bcc Fe (Im-3m): theory against experiment

C12. In the lab it is 135 GPa (bcc) and 141 GPa (α, bcc, single crystal, 298 K). Calculations give 176.2 GPa with revTPSS, 156 GPa with r²SCAN+D4, 149.5 GPa with DFT (PBE), 170.7 GPa with SCAN, 199.5 GPa with DFT (LDA), 160.6 GPa with rev-vdW-DF2, 149.2 GPa with optB88-vdW, 170 GPa with AM05, 157 GPa with r²SCAN+D3, 173.4 GPa with DFT (PBEsol), 83.14 GPa with SevenNet-0 (machine-learned potential), 135.8 GPa with EAM (force field), 165.8 GPa with rSCAN and 155.7 GPa with DFT (r2SCAN).

C44. In the lab it is 116 GPa (α, 298 K), 116.5 GPa (bcc, single crystal, 298 K) and 121.9 GPa (measured constants extrapolated to 0 K). Calculations give 99.66 GPa with DFT (r2SCAN), 127.1 GPa with DFT (PBEsol), 121.5 GPa with MEAM (force field), 113.6 GPa with rev-vdW-DF2, 129.8 GPa with MACE-MPA-0 (machine-learned potential), 100.2 GPa with SevenNet-l3i5 (machine-learned potential), 151.6 GPa with DFT (LDA), 42.15 GPa with SCAN, 84 GPa with RPBE, 98.75 GPa with DFT (PBE), 104.5 GPa with r²SCAN+rVV10, 116.8 GPa with EAM (force field), 84.73 GPa with revPBE and 102.7 GPa with optB88-vdW.